According to hybrid DFT (HSE06), Ba3PtO4 (Cmm2, no. 35) has a calculated energy gap of 1.66 eV.
According to DFT (r2SCAN), the CsBaRu4As4 (001) surface (P4/mmm, no. 123) has a surface energy σ of 0.33 J/m^2.
According to r2SCAN+rVV10, MoTe2 (molybdenum ditelluride) (P2_1/m, no. 11) has a formation energy per atom of -0.29 eV/atom. Experimentally, MoTe2 (P21/m) has a formation enthalpy of -84 kJ/mol (powder, 298.15 K, quoted from O'Hare and Hope).
At the HSEsol level, Ag16PbMg7Ge8Se32 (P-4, no. 81) shows a formation energy per atom of -0.52 eV/atom.
According to DFT (r2SCAN), RbBaSbO4 (Pnma, no. 62) has a volume of 19.4 Å³/atom.
At the r2SCAN+U level, Zn4Fe2O7 (P2/m, no. 10) shows a formation energy per atom of -1.57 eV/atom.
At the r2SCAN+U+rVV10 level, Ba8Ti6O19(O2) (P4/nmm, no. 129) shows a formation energy per atom of -3.30 eV/atom.
According to r2SCAN+rVV10, BaMgMo6S8 (P1, no. 1) has a calculated energy gap of 1.29 eV.
According to DFT (r2SCAN), the LiSi6N4 (001) surface (P1, no. 1) (remark: may be polar) has a surface energy σ of 1.69 J/m^2.
According to DFT (r2SCAN), ScHf5O11(OH) (P21/c) has a formation energy per atom of -3.58 eV/atom.
According to DFT (r2SCAN), V2C (P-3m1) has a D_calc of 5.86 g/cm3, an energy relative to competing phases of 12 meV/atom, a cohesive energy per atom of 6.21 eV/atom and a DOS(E_F) of 0.35 per eV per atom. Experiment gives it a density of 5.75 g/cm³ (Mo2C type, x-ray).
At the DFT (r2SCAN) level, Ru2TaGe (I4/mmm, no. 139) shows a calculated energy gap of 0.00 eV.